Task: estimate the PET-OMAD-S (machine-learned potential) result for rhombohedral ZnAl (#166) (under biaxial strain of +3% in the (0001) plane) (remark: without LO-TO splitting).
Answer: maximum zone-center phonon frequency (no LO-TO splitting) 300 cm^-1

Task: estimate the PBE result for tetragonal ordered Ba₀.₅Sr₀.₅TiO₃ (#107) (under biaxial strain of +1.2% in the (001) plane).
Answer: electron effective mass m* 0.62 m_e

Q: What does PBEsol give for rhombohedral Ta₃MoO₆ (#146)?
A: The mean atomic volume is 11 Å3/atom.

Task: estimate the LDA result for rhombohedral ordered Zr₀.₅Ti₀.₅Ge (#166) (+1.6% axial strain in the [0001] direction).
Answer: calculated energy gap 0.0 eV

Task: estimate the PBE result for tetragonal ordered Cu₂Ge₀.₅Si₀.₅O₄ (#82).
Answer: magnetization M 0.3 μB per atom

Task: estimate the PET-MAD-S 1.6 (machine-learned potential) result for LiGaS2 (Amm2).
Answer: highest Γ-point phonon frequency of the simulation cell 401.4 cm^-1

Task: estimate the SevenNet-0 (machine-learned potential) result for trigonal ScIn₄GaN₆ (#156) (under biaxial strain of +0.5% in the (0001) plane).
Answer: mean atomic volume 15 Å3/atom

Task: estimate the rVV10 result for orthorhombic WTe₃O₁₂ (#25).
Answer: crystal density 6.369 g/cm³, mean nearest-neighbour distance 1.897 Å, unit cell dimension a 3.803 Å, lattice parameter b 3.863 Å, cell parameter along the c axis 13.46 Å and Te-site bond length averaged over the 5 nearest neighbours 1.973 Å

Task: estimate the PBEsol result for a two-dimensional (2D) nanosheet of HfSTe (+0.75% in-plane biaxial strain) (remark: doubtful: the gap is so narrow that the bands may be crossed or inverted).
Answer: calculated direct gap Eg,dir 0.569 eV

Q: What does PBE give for AlB2-type MgB₂ (#191)?
A: The mean atomic volume is 10 Å3/atom.
When MgB2 (P6/mmm) is measured, the volume is 9.68 Å³/atom (diffraction).

Task: estimate the PBEsol result for tetragonal WO₃ (#130) (remark: doubtful).
Answer: electron effective mass m* 0.26 m_e
Measurements on WO3 (P21/c) find an electron mass of 0.9 m_e (298 K, approximate value).

Task: estimate the PET-OMAD-S (machine-learned potential) result for rhombohedral Li₂TiMoO₆ (#146) (remark: without LO-TO splitting).
Answer: maximum zone-center phonon frequency (no LO-TO splitting) 877 cm^-1

Q: What does PBE give for hexagonal Cr₃Fe₃Sn₂ (#187) (+2% [0001] uniaxial strain, lateral dimensions fixed)?
A: The magnetization M is 0.9 μB per atom.

Task: estimate the PBEsol result for monoclinic Au₁₀CdSn (#5) (under biaxial strain of +0.75% in the (001) plane).
Answer: D(E) averaged from about 0.4 eV below to about 0.4 eV above EF 0.288 states/eV per atom, E(ε) − E(0) 0.802 meV/atom and average in-plane stress (tensile positive) 1.077 GPa

Q: What does LDA give for rhombohedral CaZnO₂ (#166) (R3̄m site ordering, fraction of unlike pairs = 38%) (remark: doubtful: it includes the strain energy of another functional's geometry)?
A: The enthalpy of formation is -2.4 eV per atom.

Task: estimate the PET-OMat-S+D3(BJ) (machine-learned potential) result for orthorhombic Sr₂PdO₃ (#71) (+2% axial strain in the [001] direction).
Answer: mean atomic volume 15 Å3/atom
Experiment gives unstrained Sr2PdO3 (Immm) a volume of 15.10 Å³/atom (diffraction).

Q: What does BLYP give for cubic BaFeO₃?
A: The calculated energy gap is 0.0 eV.

Q: What does PET-OMAD-S (machine-learned potential) give for SiC2 (P-3m1) (-0.5% biaxial strain in the (0001) plane)?
A: The E(ε) − E(0) is 0.844 meV/atom and the average in-plane stress (tensile positive) is -2.940 GPa.

Q: What does PBE give for trigonal ordered In₀.₅Ga₀.₂₅Al₀.₂₅P (#156)?
A: The mean atomic volume is 24 Å3/atom.

Q: What does r2SCAN give for Pt4SiGe3 (Pm)?
A: The unit cell dimension a is 5.746 Å, the lattice parameter b is 3.675 Å, the cell parameter along the c axis is 6.103 Å, the crystal density is 13.22 g/cm³, the mean nearest-neighbour distance is 2.462 Å and the cell angle beta (conventional cell) is 90.16 °.

Task: estimate the PET-OMat-S (machine-learned potential) result for cubic MnCo₃ (#221).
Answer: bulk modulus B 109 GPa

Q: What does SevenNet-0 (machine-learned potential) give for orthorhombic BaTiO₃ (+3% [010] uniaxial strain, lateral dimensions fixed)?
A: The E(ε) − E(0) is 6.479 meV/atom and the uniaxial stress (tension positive) is 4.869 GPa.

Q: What does LDA give for TaMoCSn (Pmm2)?
A: The calculated energy gap is 0.0 eV.

Task: estimate the PET-OMat-S (machine-learned potential) result for hexagonal B₂NP (#187) (remark: doubtful: it includes the strain energy of another functional's geometry).
Answer: enthalpy of formation 0.1 eV per atom